| formula | symmetry | case | method | remark | result | experiment |
|---|---|---|---|---|---|---|
| monoclinic SSe7Sn3Zr | Cm | - | PET-MAD-S 1.6+D3(BJ) (machine-learned potential) | - | energy of formation -0.72 eV per atom | - |
| orthorhombic NiPdSi2(0 1 0) | Pmmn | 6.6 Å film | r2SCAN | - | surface energy 1.34 J/m² | - |
| hexagonal IrMn3(0001) | P6_3/mmc | 4.0 Å film | PBE | doubtful | density of states within about 0.2 eV of the Fermi level 1.081 states/eV per atom | - |
| trigonal GeSi3Sn2 | P3m1 | neutral germanium-on-silicon antisite (GeSi) (next to 3 Si and 1 Sn), 24-atom cell | r2SCAN | doubtful | density of states within about 0.4 eV of the Fermi level 0.197 states/eV per atom | - |
| Br2MoO2 | - | chlorine substituting for oxygen (ClO) (site 2 of 2) in a sheet, 25% Cl | PBE | - | calculated widest gap near the Fermi level 0.950 eV; calculated gap between filled and empty levels 0.134 eV | - |
| rhombohedral S7Sn4Te | R3m | - | LDA | - | calculated gap between filled and empty levels 0.174 eV | - |
| cubic AsNiSe(0 0 1) | P2_13 | 5.9 Å film | PBE | - | work function 4.83 eV | - |
| monoclinic BiVO4 | C2/c | - | SevenNet-0 (machine-learned potential) | - | volume 12.8 Å³ per atom | volume = 12.93 Å³/atom (4 K, diffraction) |
| trigonal S3SeTi2 | P3m1 | neutral selenium vacancy (VSe), 24-atom cell | PBE+D3(BJ) | - | mean outward shift of the defect site's first shell of neighbours 0.244 Å; largest shift of a host atom 0.760 Å | - |
| orthorhombic AlGaN5Sc3 | Cmcm | - | PBE | - | mean electron mass 0.25 electron masses | - |
| tetragonal Al2NbNi | I-4m2 | silicon substituting for aluminum (SiAl) (site 2 of 2), 1 in 18 | PBE | doubtful: it includes the strain energy of another functional's geometry | substitution energy -0.16 eV | - |
| chalcopyrite MgSiAs2 | I-42d | - | PBEsol | - | density 3.603 g/cm³; mean distance to the nearest neighbour 2.421 Å; lattice constant a 5.932 Å; lattice constant c 10.59 Å; mean distance from As to its 2 nearest neighbours 2.356 Å | a = 5.908, c = 10.6 Å |
| monoclinic GeHfN4Sn2 | Cm | - | PBE | - | lattice constant a 9.531 Å; lattice constant b 5.897 Å; lattice constant c 5.336 Å | - |
| trigonal PdSeTe(11-20) | P3m1 | 9.8 Å film | LDA | - | density of states within about 0.2 eV of the Fermi level 0.291 states/eV per atom | - |
| rhombohedral N2Zr3(0001) | R-3c | 10.5 Å film | LDA | doubtful: it includes the strain energy of another functional's geometry | surface energy 2.78 J/m² | - |
| orthorhombic O5Ta2 | Pmmn | - | PBE0@PBE | - | calculated smallest direct gap 5.355 eV | O5Ta2 (Amm2): band gap = 4.0 eV (powder, diffuse reflectance) |